Ni2TaAl (space group Fm-3m); r²SCAN; cohesive energy (Ec) 5.66 eV per atom
zircon-type erbium orthovanadate; r²SCAN; isotropic modulus of rigidity 56.5 GPa; isotropic modulus of elasticity E 151 GPa; isotropic transverse contraction ratio 0.332; C11 270 GPa; C12 56.1 GPa; C13 94.1 GPa; vs experimental value: C11 = 256.6 GPa (Brillouin scattering), C12 = 53 GPa (Brillouin scattering), C13 = 79 GPa (Brillouin scattering)